Simulation summary

Sn7Si in P-43m was studied in PBEsol, where its polycrystalline shear modulus in the Voigt-Reuss-Hill approximation equals 24.57 GPa, its VRH-averaged elastic modulus E equals 62.64 GPa, its C11 equals 69.99 GPa, its C12 equals 34.45 GPa and its C44 equals 30.54 GPa.
Within PET-OMat-S (machine-learned potential), TaNb2W3 in P1, no. 1 is found to have a polycrystalline shear modulus in the Voigt-Reuss-Hill approximation of 66.79 GPa, a VRH-averaged elastic modulus E of 182.6 GPa, a highest Gamma-point phonon wavenumber of the calculated cell of 236.5 cm^-1, an energy relative to the ordered Amm2 structure of -3.666 meV atom⁻¹, an isotropic Poisson ratio (VRH) of 0.367 and a vL (polycrystal) of 4.624 km/s.
Cd3ZnSe4 in P-43m, no. 215 was studied in LDA, where its polycrystalline shear modulus in the Voigt-Reuss-Hill approximation equals 17.55 GPa, its VRH-averaged elastic modulus E equals 48.20 GPa, its C11 equals 77.38 GPa, its C12 equals 56.65 GPa and its C44 equals 24.96 GPa.
Within PBE+D3(BJ), InN (remark: doubtful) is found to have a polycrystalline shear modulus in the Voigt-Reuss-Hill approximation of 51.82 GPa, a VRH-averaged elastic modulus E of 136.4 GPa, a C11 of 200.6 GPa, a C12 of 96.66 GPa, a C13 of 78.07 GPa and a C33 of 206.3 GPa. In the lab, InN (P63mc) shows a C12 of 104 GPa (wurtzite, 300 K). In the lab, InN (P63mc) shows a C11 of 225 GPa (film, grazing-incidence inelastic x-ray scattering), a C13 of 108 GPa (film, grazing-incidence inelastic x-ray scattering) and a C33 of 265 GPa (film, grazing-incidence inelastic x-ray scattering).
Within r2SCAN+rVV10, CrSi2 in I4/mmm, no. 139 is found to have a polycrystalline shear modulus in the Voigt-Reuss-Hill approximation of 193.2 GPa, a VRH-averaged elastic modulus E of 448.5 GPa, a total energy with respect to the P6422 structure of -20.24 meV atom⁻¹, an isotropic Poisson ratio (VRH) of 0.161, a vL (polycrystal) of 9.611 km/s and a transverse sound velocity vt of the polycrystalline aggregate of 6.112 km/s. In the lab, CrSi2 (P6222) shows a shear modulus of 153.3 GPa (single crystal), a Young's modulus of 347 GPa and a Poisson's ratio of 0.18.
Within MEAM (force field), Cu is found to have a polycrystalline shear modulus in the Voigt-Reuss-Hill approximation of 51.52 GPa, a VRH-averaged elastic modulus E of 137.9 GPa, a C11 of 176.4 GPa, a C12 of 125.3 GPa, a C44 of 82.08 GPa and an isotropic Poisson ratio (VRH) of 0.339. As measured, it has a shear modulus of 44 GPa (approximate), a Young's modulus of 130 GPa (soft), a C11 of 168 GPa (single crystal, 300 K), a C12 of 122.5 GPa (fcc, single crystal, 298 K), a C44 of 75.4 GPa (single crystal, 298 K, adiabatic) and a Poisson's ratio of 0.343 (A1 (fcc)).
Cd2HgSeTe2 in I-4m2 was studied in Stillinger-Weber (force field), where its polycrystalline shear modulus in the Voigt-Reuss-Hill approximation equals 20.48 GPa, its VRH-averaged elastic modulus E equals 53.46 GPa, its C11 equals 74.76 GPa, its C12 equals 26.81 GPa, its C13 equals 35.31 GPa and its C33 equals 67.68 GPa.
CsCl-type VFe was studied in PET-OMat-S (machine-learned potential), where its polycrystalline shear modulus in the Voigt-Reuss-Hill approximation equals 54.61 GPa, its VRH-averaged elastic modulus E equals 150.6 GPa, its C11 equals 252.7 GPa, its C12 equals 184.2 GPa, its C44 equals 74.68 GPa and its isotropic Poisson ratio (VRH) equals 0.379. In experiments on it, the shear modulus is 65.6 GPa (ultrasonic pulse-echo).